Simulation summary

According to DFT-HSE06, tetragonal Ba₂HFI₂ in P-4m2, tetragonal (+1.6% [110] uniaxial strain) has a calculated band gap of 4.48 eV.
According to DFT-r2SCAN, Na2AcYTe4 in P2/m has a density of 5.242 g/cm³, a mean distance to the nearest neighbour of 3.195 Å, a lattice constant a of 7.976 Å, a lattice constant b of 4.599 Å, a lattice constant c of 7.988 Å and a β of the conventional cell of 109.4 °.
At the PET-OMat-S (machine-learned potential) level, monoclinic Au₄AgIn in C2/m, monoclinic (remark: without LO-TO splitting) shows a highest zone-center phonon frequency of 143 cm⁻¹.
According to DFT-PBEsol, tetragonal InAsO₄ in I4₁/a, tetragonal has a bulk modulus of 155 GPa.
At the GFN1-xTB (tight binding) level, tetragonal Pb₂SeTe in P4/nmm, tetragonal (under biaxial strain of +1.6% in the (001) plane) shows a lowest optical phonon at the zone centre (negative if imaginary) of -107.7 cm⁻¹.
At the DFT-PBEsol level, orthorhombic Cd₂MgS₂Se in Imm2, orthorhombic (remark: without LO-TO splitting) shows a highest zone-center phonon frequency of 336 cm⁻¹.
According to rev-vdW-DF2, Mn2InGe in P4/mmm has a formation energy of 0.15 eV per atom.
According to DFT (LDA), monoclinic Zr₂Pt₂S₂Te₅Se in Cm, monoclinic (remark: doubtful: it includes the strain energy of another functional's geometry) has an energy of mixing from ZrPtSSe3 and ZrPtSTe3 in the Pm structure of 13.98 meV/atom.
At the PET-OMAD-S (machine-learned potential) level, tetragonal Zn₃SnS₄ in P4/mmm, tetragonal shows a formation energy of -0.47 eV per atom.
At the DFT-r2SCAN level, orthorhombic SnGe in Cmc2₁, orthorhombic shows a density of 5.667 g/cm³, a mean distance to the nearest neighbour of 2.718 Å, a lattice constant a of 3.212 Å, a lattice constant c of 8.669 Å and a mean distance from the Sn site to its 4 nearest neighbours of 2.792 Å.
According to DFT-PBEsol, tetragonal AgCu₂Al in P4/mmm, tetragonal has a resistivity times mean free path, ρλ (mean over directions) of 7.685 10⁻¹⁶ Ω m², a resistivity times mean free path, ρλ (in the basal plane) of 7.887 10⁻¹⁶ Ω m², a resistivity times mean free path, ρλ (along c) of 7.312 10⁻¹⁶ Ω m², a Poisson's ratio (Hill average) of 0.366, a longitudinal speed of sound in a polycrystal of 4.903 km/s and a transverse speed of sound in a polycrystal of 2.256 km/s.
According to DFT-PBEsol, rhombohedral SrMgTe₂ in R-3m, rhombohedral has a volume of 30.7 Å³ per atom.
At the DFT-PBEsol level, rhombohedral CdSe in R3m, rhombohedral shows a formation energy of -0.57 eV per atom. Measurements on CdSe (P63mc) find a formation enthalpy of -144.8 kJ/mol, or -0.7504 eV/atom.
At the DFT-HSE06 level, ZrVN in P3m1 shows a calculated band gap of 0.00 eV.
According to DFT-PBEsol, hexagonal Cu₃Ag in P-6m2, hexagonal has a bulk modulus of 149 GPa.
According to DFT-r2SCAN, rhombohedral Ta₅C₂Ge₂Sn in R3m, rhombohedral has a volume of 17.9 Å³ per atom.
According to MACE-MPA-0 (machine-learned potential), orthorhombic Ti₂NbSn in Ama2, orthorhombic has a lowest optical phonon at the zone centre (negative if imaginary) of 82.38 cm⁻¹.
At the DFT-r2SCAN level, Ba2SrSc in F-43m shows a resistivity at 300 K of 67.0 μΩ cm.
At the DFT-HSE06 level, Sn2Pt2S7Te in Cm (+3.6% shear strain between [001] and [010]) (remark: without LO-TO splitting) shows a highest zone-center phonon frequency of 345 cm⁻¹.
According to HISS, ScPtAg in I4mm has a calculated band gap of 0.00 eV.
At the DFT-HSE06 level, orthorhombic Ag₂O₃ in Fdd2, orthorhombic shows a volume of 12.7 Å³ per atom. When Ag2O3 (Fdd2) is measured, the volume is 12.36 Å³/atom (diffraction).
At the MS-PBEl level, hexagonal SrAuP in P-6m2, hexagonal shows a volume of 23.6 Å³ per atom.
According to HSE03, tetragonal IrCo₂Ga₃ in P4/mmm, tetragonal has a calculated band gap of 0.00 eV.
At the DFT-PBEsol level, monoclinic KRbLaSbSe₄ in P2/m, monoclinic shows a shear modulus (Hill average) of 19.55 GPa, a Young's modulus (Hill average) of 49.57 GPa, a Poisson's ratio (Hill average) of 0.268, a longitudinal speed of sound in a polycrystal of 3.622 km/s and a transverse speed of sound in a polycrystal of 2.040 km/s.